Experimentally, Pd2As (Cmc21) has a = 3.245, b = 16.844, c = 6.576 Å (diffraction, on the paper's own axes). Experimentally, unstrained Pd2As (α) has a density of 10.54 g/cm³ (X-ray density). According to r2SCAN meta-GGA, Pd2As [Cmc21, #36] (-3.6% biaxial strain in the (001) plane) has a lattice constant a of 3.281 Å, a lattice constant b of 16.27 Å, a lattice constant c of 6.871 Å, a density of 10.42 g/cm³, a mean distance to the nearest neighbour of 2.545 Å and a shortest distance from As to its first shell of neighbours of 2.535 Å. According to WC, RbTlAg2Te2 [Pmma] (P2/m order with 50% unlike pairs) (remark: doubtful: it includes the strain energy of another functional's geometry) has an energy relative to the P-3m1 order with 25% unlike pairs of 16.55 meV/atom. According to r2SCAN meta-GGA, AlPd3 [Pm-3m, #221] has a density of states within about 0.4 eV of the Fermi level of 0.680 states/eV per atom. In experiments on unstrained TiCrP (P-62m), the volume is 12.96 Å³/atom (diffraction). At the HSEsol level, TiCrP [P-62m, #189] (+2.4% biaxial strain in the (0001) plane) shows a volume of 12 Å³/atom.